DFT results

formula & space group & case & observed & theory & remark & result \\
\hline
Ti4Co7Ni & P2/m & - & - & PBEsol & - & softest optical mode frequency at q = 0 (negative if unstable) -48.17 cm⁻¹ \\
Cs2K3LiF6 & C2 & - & - & r2SCAN & - & ΔEf -2.9 eV atom⁻¹ \\
KCaP & P-62m & - & - & PBEsol & - & hole eff. mass (directional harmonic avg.) 0.704 m0 \\
MgBeZn2Te4 & R3m & -1.6% biaxial strain in the (10-10) plane & - & HSE06 & - & cell length c 41.94 angstrom; calculated density 5.021 g/cm3; ⟨dNN⟩ 2.573 angstrom; d_min(Te–first shell) 2.410 angstrom; maximum first-shell bond length around tellurium 2.770 angstrom; lattice strain Δd/d0 of the (10-10) planes 1.274 % \\
K2CaMgAs2 & P-4m2 & - & - & N12 & doubtful & relative permittivity εr (electronic contribution, averaged over directions) 6.873; isotropically averaged refractive index n(λ → ∞) 2.622 \\
YRhAuCu & Pmmm & - & - & r²SCAN+SOC & - & atomic volume 17 Å³/atom \\
CClN & Pmmn & at 1.5 GPa & CClN (Pmmn): a = 3.977, b = 5.684, c = 5.74 Å (diffraction, on the paper's own axes) & HSE06+D3 & - & a-axis lattice constant 3.672 angstrom; unit cell dimension b 5.409 angstrom; cell length c 5.568 angstrom; calculated density 1.846 g/cm3; ⟨dNN⟩ 1.304 angstrom; d_min(C–first shell) 1.156 angstrom \\
3R-gallium selenide & - & -2% uniaxial strain along [1-100] & - & rVV10 & - & strain energy 2.522 meV per atom; uniaxial stress σ (positive in tension) -1.582 GPa \\
trigonal selenium & - & at 4 GPa & Se (P3121) at ambient pressure: volume 27.26 Å³/atom (diffraction) & LDA & - & atomic volume 21 Å³/atom \\
KSnSb & R3m & - & - & vdW-DF2 & doubtful: the gap is so narrow that the bands may be inverted & electron band mass 0.36 m0 \\
W3Hg & Pm-3n & - & - & PBEsol & - & DOS near EF (about ±0.2 eV) 0.387 states/eV per atom \\
CdGa2Se4 (cadmium gallium selenide) & P-42m & - & - & r2SCAN & - & ΔEf -0.7 eV atom⁻¹ \\